Computed values

Formula  Symmetry  Theory  Calculated bandgap energy [eV]  expt.
SrP (strontium phosphide)  P-62m  r²SCAN  0.8  -
Mg2RuH4 (magnesium ruthenium hydride)  Cmcm  r²SCAN  1.1  -
RaSrMg2S4 (radium strontium magnesium sulfide)  Cm  HSE  3.6  -
SiCl2  Pnma  HSE  2.9  -
Zr3Ge (zirconium germanide)  Cmcm  GGA-PBEsol  0.0  Zr3Ge (tP32 (Ti3P), P42/n): band gap = 0 eV (a metal, no gap)
RbBaInAs2 (rubidium barium indium arsenide)  C2/m  HSE  1.7  -
CsCaHF2  P4/mmm  HSE  5.6  -
Sr2AtBrF2  P4mm  HSE  4.6  -
Ti2CSb2  P-3m1  r2SCAN+rVV10  0.0  -
KNa2PO4  Pmn21  HSE  6.1  -
Li2CuVS4 (lithium copper vanadium sulfide)  P-42m  r2SCAN+rVV10  1.4  -
HgCd2Br6 (mercury cadmium bromide)  P-31m  DD-r2SCANH with spin-orbit coupling  3.9  -
Zn2Mo3O8 (zinc molybdenum oxide)  P63mc  DD-r2SCANH with spin-orbit coupling  3.2  band gap = 1.75 eV (polar hexagonal A2Mo3O8 (kamiokite type), single crystal, optical transmittance)
KSnClF2  P21/m  HSE  3.5  -
Na3AlF6 (sodium aluminum fluoride)  R-3  HSE  9.2  -
CaSnAsBr3  P3m1  HSE  2.0  -